{"compound": "A15 Cr₃Si", "system": "-1.2% (110) biaxial strain", "measured": "unstrained Cr3Si (Pm-3n): volume 11.81 Å³/atom (diffraction)", "method": "PBEsol", "V/N [Å³ per atom]": 10.9}
{"compound": "InGeS3", "space_group": "P-31m", "method": "rVV10", "min. optical phonon freq. at Γ (imag. as negative) [cm^-1]": 27.23, "lattice thermal conductivity (κ_xx + κ_yy + κ_zz)/3 at 300 K [W/(m K)]": 2.922, "300 K lattice thermal conductivity (LTC) transverse to the c axis [W/(m K)]": 2.992, "lattice thermal conductivity in the c direction at 300 K [W/(m K)]": 2.781, "direction-averaged lattice contribution to the thermal conductivity at 300 K with every element isotopically pure [W/(m K)]": 2.943}
{"compound": "tetragonal BaIn₂O₄", "space_group": "I4₁/amd", "measured": "BaIn2O4 (monoclinic, P21/c): band gap 2.8 eV (powder, diffuse reflectance)", "method": "HSE06", "theoretical minimum direct band gap [eV]": 3.275, "G_Hill [GPa]": 28.37, "E_Hill [GPa]": 79.04, "Poisson's ratio (Hill)": 0.393, "longitudinal wave velocity of the polycrystalline aggregate [km/s]": 5.016, "transverse sound velocity v_t of the polycrystalline aggregate [km/s]": 2.105}
{"compound": "tetragonal K₂CrH₅", "space_group": "P4/mmm", "method": "PBEsol", "V/N [Å³ per atom]": 15.5}
{"compound": "tetragonal Ti₄MoIr₃", "space_group": "I4/mmm", "method": "PBEsol", "DOS within ~0.2 eV of E_F [states/eV per atom]": 0.535, "G_Hill [GPa]": 83.59, "E_Hill [GPa]": 224.4, "elastic tensor component C11 [GPa]": 370.3, "elastic tensor component C12 [GPa]": 163.2, "elastic tensor component C13 [GPa]": 166.3}
{"compound": "monoclinic ordered Cs₀.₅Rb₀.₅PF₄", "space_group": "C2", "method": "PBEsol", "static relative permittivity": 6.8}
{"compound": "cotunnite-type PbBr₂", "method": "r2SCAN", "G_Hill [GPa]": 7.70, "E_Hill [GPa]": 20.46, "Poisson's ratio (Hill)": 0.328, "longitudinal wave velocity of the polycrystalline aggregate [km/s]": 2.161, "transverse sound velocity v_t of the polycrystalline aggregate [km/s]": 1.093}
{"compound": "cubic LiPdIn₂", "space_group": "Fm3̄m", "method": "PET-OMAD-S (machine-learned potential)", "G_Hill [GPa]": 25.79, "E_Hill [GPa]": 69.69, "elastic tensor component C11 [GPa]": 88.80, "elastic tensor component C12 [GPa]": 72.63, "elastic tensor component C44 [GPa]": 53.14, "Poisson's ratio (Hill)": 0.351}
{"compound": "tetragonal Ba₂Ca₆ZnAg₃", "space_group": "I4mm", "method": "HSE06", "DOS within ~0.4 eV of E_F [states/eV per atom]": 0.743, "ΔH_mix relative to BaCa₃Zn₂ (P4mm) and BaCa₃Ag₂ (P4mm) [meV/atom]": 2.751}
{"compound": "orthorhombic RuB₂", "space_group": "Pmmn", "system": "+0.5% (010) biaxial strain", "measured": "RuB2 (Pmmn): a = 2.865, b = 4.645, c = 4.045 Å (diffraction, on the paper's own axes); unstrained RuB2 (Pmmn): density 7.567 g/cm³ (X-ray)", "method": "r2SCAN", "unit-cell parameter a [Å]": 2.882, "length of lattice vector b [Å]": 4.629, "unit-cell parameter c [Å]": 4.059, "density [g cm⁻³]": 7.526, "avg. NN distance r_NN [Å]": 1.933, "shortest Ru–X distance (X in the first shell) [Å]": 2.162}
{"compound": "rhombohedral RhAlF₆", "space_group": "R3̄", "method": "HSE06", "theoretical VBM–CBM gap [eV]": 4.30}
{"compound": "tetragonal TiAu₃", "space_group": "I4/mmm", "method": "HISS", "V/N [Å³ per atom]": 16.8}
{"compound": "triclinic NaSr₂InI₅Br", "space_group": "P1", "method": "r2SCAN", "reciprocal of the direction-averaged inverse hole effective mass [m_e]": 4.628, "maximum phonon frequency at Γ (simulation cell) [cm^-1]": 140.8, "ΔH_mix relative to NaSr₂InBr₆ (R3) and NaSr₂InI₆ (R3) [meV/atom]": 0.685}
{"compound": "trigonal Al₃P₂As", "space_group": "P3m1", "system": "+0.75% uniaxial deformation along [11̄00]", "method": "HSE06", "theoretical minimum direct band gap [eV]": 3.208}
{"compound": "TiMoCN", "space_group": "I-4m2", "system": "on the lattice of TiNbCN", "method": "r2SCAN", "theoretical VBM–CBM gap [eV]": 0.00}
{"compound": "cubic SrLaAgIn", "space_group": "F4̄3m", "method": "HSE06", "DOS within ~0.2 eV of E_F [states/eV per atom]": 0.592, "average v_F [10⁵ m/s]": 5.067}
{"compound": "orthorhombic ordered Sr₀.₅Ca₀.₅Rh₂Sn₂", "space_group": "Cmmm", "method": "PBEsol", "DOS within ~0.2 eV of E_F [states/eV per atom]": 0.400}
{"compound": "rhombohedral Be₂Zn₃S₄Te", "space_group": "R3m", "method": "PBEsol", "E_form [eV atom⁻¹]": -0.74}
{"compound": "tetragonal WRu₂Ni", "space_group": "P4/mmm", "method": "SOGGA", "DOS within ~0.2 eV of E_F [states/eV per atom]": 0.588, "average v_F [10⁵ m/s]": 4.557}
{"compound": "MgSeS", "space_group": "Cm", "method": "r2SCAN", "maximum phonon frequency at Γ (simulation cell) [cm^-1]": 404.4, "ΔH_mix relative to MgSe₂ (R3̄m) and MgS₂ (R3̄m) [meV/atom]": 19.26}
{"compound": "rhombohedral Ti₂ZnN", "space_group": "R3̄m", "method": "r2SCAN", "DOS within ~0.2 eV of E_F [states/eV per atom]": 0.603, "average v_F [10⁵ m/s]": 3.073, "directionally averaged bare plasma frequency [eV]": 3.821, "bare in-plane plasma frequency ω_p,ab [eV]": 3.960, "c-axis Drude plasma frequency [eV]": 3.525, "orientation-averaged ρλ product [10⁻¹⁶ Ω m²]": 12.47}
{"compound": "rhombohedral CaCuF₆", "space_group": "R3̄", "system": "-1.6% (0001) biaxial strain", "method": "PBEsol", "remark": "without LO-TO splitting", "highest optical phonon frequency at Γ [cm^-1]": 556}
{"compound": "trigonal Ag₂In₂Sb", "space_group": "P3̄m1", "method": "PBEsol", "theoretical VBM–CBM gap [eV]": 0.00}
{"compound": "tetragonal TiAuIn₂", "space_group": "P4/mmm", "system": "-3.6% uniaxial deformation along [001]", "method": "PBEsol", "V/N [Å³ per atom]": 18.5}
{"compound": "CaTaVO6", "space_group": "Cm", "method": "MVS", "theoretical VBM–CBM gap [eV]": 3.04}
{"compound": "trigonal Ga₃PAsSb", "space_group": "P3m1", "method": "HSE06", "remark": "doubtful: it includes the strain energy of another functional's geometry", "E_form [eV atom⁻¹]": -0.35}
{"compound": "tetragonal TiV₂Ir", "space_group": "P4₂/mmc", "method": "LAK", "theoretical VBM–CBM gap [eV]": 0.00}
{"compound": "tetragonal CuZn₂BS₄", "space_group": "I4̄", "method": "SevenNet-l3i5 (machine-learned potential)", "B_0 [GPa]": 77}
{"compound": "SrThF6", "space_group": "R-3", "method": "SG4", "V/N [Å³ per atom]": 25.1}
{"compound": "Pt5GaP", "space_group": "P4/mmm", "system": "-4.5% uniaxial strain along [110]", "method": "LDA", "DOS within ~0.2 eV of E_F [states/eV per atom]": 0.215}
{"compound": "InAl4PAs4", "space_group": "Imm2", "method": "MACE-MPA-0 (machine-learned potential)", "remark": "without LO-TO splitting", "highest optical phonon frequency at Γ [cm^-1]": 394}
{"compound": "MoTi", "space_group": "Pm-3m", "method": "HSEsol", "V/N [Å³ per atom]": 15.1}